* Pd1 Ta1 (P4/nmm), (001) biaxial strain, ε = -3%: DFT (PBEsol) (remark: doubtful) mean Fermi velocity 4.469 10⁵ m/s
* magnesium boron nitride (Mg3BN3) (P4/mmm): PET-MAD-S 1.6 (machine-learned potential) (remark: without LO-TO splitting) highest zone-center phonon frequency 1748 cm⁻¹
* In5Sb3Se3 (Pmm2): HSE06 hybrid DFT calculated band gap 0.56 eV
* CsLiZnSe2 (I-4m2): DFT (PBEsol) volume 24.8 Å³ per atom
* YZn2 (P-62m): SevenNet-0 (machine-learned potential) volume 20.3 Å³ per atom
* Au2 Ba1 O4 (I41/a), +1.2% uniaxial deformation along [001]: DFT (PBEsol) (remark: without LO-TO splitting) highest zone-center phonon frequency 611 cm⁻¹
* F3 O3 Rb3 W1 (R3): DFT (PBEsol) static dielectric constant 7.7
* rhombohedral antimony telluride, shear strain of +3.6% between the [11-20] and [0001] directions: r2SCAN+D3(BJ) mean distance to the nearest neighbour 3.020 Å, shortest distance from Sb to its first shell of neighbours 2.987 Å, longest distance from Sb to its first shell of neighbours 3.166 Å
* Cu1 Ir1 Mg4 (I422), under 2.5 GPa: DFT (PBEsol) lowest optical phonon at the zone centre (negative if imaginary) 108.2 cm⁻¹
* Ca2 Pd1 Se1 (R-3m): DFT (PBEsol) (remark: doubtful) hole mass (harmonic mean over directions) 0.112 m_e
* indium sulfide (In2S3) (C2/m): HSE06 hybrid DFT calculated band gap 1.86 eV [measured: In2S3 (I41/amd): band gap 2.12 eV (powder, optical characterisation)]
* As2 In4 N1 P1 (Cm), under 1 GPa: r2SCAN meta-GGA calculated band gap 0.00 eV
* Cr3N2 (R-3m), -2.4% uniaxial strain along [1-100]: HSE06 hybrid DFT lowest optical phonon at the zone centre (negative if imaginary) 152.2 cm⁻¹
* Pd2Pt2Al (C2/m), on the lattice of Ni2Pt2Al: LDA (VWN) density of states within about 0.2 eV of the Fermi level 0.736 states/eV per atom
* Cu4 Ti3 (I4/mmm), biaxially strained by +2% in the (001) plane, cell otherwise fixed: PBEsol+DMFT largest lasting moment of a d shell in the paramagnet 0.377 μB, largest instantaneous moment of a d shell 1.700 μB, mass enhancement of the quasiparticles 1.345
* ScV3O4Br4 (Fmm2): HSE06+D3(BJ) net magnetic moment 0.50 μB per atom
* Al1 C2 Nb2 Ti1 (P3m1): WC (remark: doubtful: it includes the strain energy of another functional's geometry) formation energy -0.72 eV per atom
* C15 NbCr2 (Fd-3m): BEEF-vdW volume 14.0 Å³ per atom [measured: volume 14.13 Å³/atom (diffraction)]
* Ag1 Ba2 N1 Zn1 (P4/mmm): SOGGA (remark: without LO-TO splitting) highest zone-center phonon frequency 644 cm⁻¹
* Ag1 Au1 In2 Zr8 (C2/m), (001) biaxial strain, ε = +2%: PET-MAD-S 1.6 (machine-learned potential) (remark: doubtful: it relaxed to a cell whose proportions differ from the given one's by over 8%) energy relative to the unstrained cell 0.744 meV/atom, mean in-plane stress, positive in tension 0.276 GPa
* Co1 Pt8 (I4/mmm): HSE06 hybrid DFT (remark: doubtful) volume 14.9 Å³ per atom
* Nb3 S8 W1 (R-3m): rVV10 elastic constant C33 60.29 GPa, elastic constant C44 5.57 GPa, highest zone-centre vibration of the computed cell 382.8 cm⁻¹, Poisson's ratio (Hill average) 0.297
* V2PtC (R3m): DFT (PBEsol) calculated band gap 0.00 eV
* As1 H1 Na2 (I4mm): DFT (PBEsol) formation energy -0.31 eV per atom
* Re1 S8 Sn2 Ti1 (C2/m): DFT (PBEsol) formation energy -0.60 eV per atom
* carbon (C) (R-3m), shear strain of +3.6% between the [1-100] and [0001] directions: vdW-DF3-opt1 (remark: doubtful: the k-mesh, or the interpolation on it, may be too coarse; without LO-TO splitting) highest zone-center phonon frequency 1571 cm⁻¹ [measured: unstrained C (diamond, Fd-3m): highest zone-centre phonon 1332 cm⁻¹ (single crystal, Raman)]
* ordered Ga0.4Al0.6N (R3m), (0001) biaxial strain, ε = -3.6%: DFT (PBEsol) calculated smallest direct gap 2.941 eV [measured: Ga0.4Al0.6N (alloy, wurtzite, P63mc): band gap 4.72 eV (film, 295 K, optical transmission)]
* manganese hexafluorotitanate (MnTiF6) (Fm-3m), -1% uniaxial deformation along [111]: DD-RSH-CAM calculated band gap 8.38 eV
* Au1 In1 Te2 (P1), (001) biaxial strain, ε = -1.6%: HSE06 hybrid DFT volume 32.6 Å³ per atom
* Hg1 Te6 Zn5 (C222): PET-MAD-S 1.6 (machine-learned potential) bulk modulus 46 GPa
* Zr3TaSi4 (Pm): DFT-LDA volume 16.3 Å³ per atom
* Ag1 Ni1 Ti1 (I4mm): BLYP density of states within about 0.2 eV of the Fermi level 0.479 states/eV per atom, mean Fermi velocity 3.613 10⁵ m/s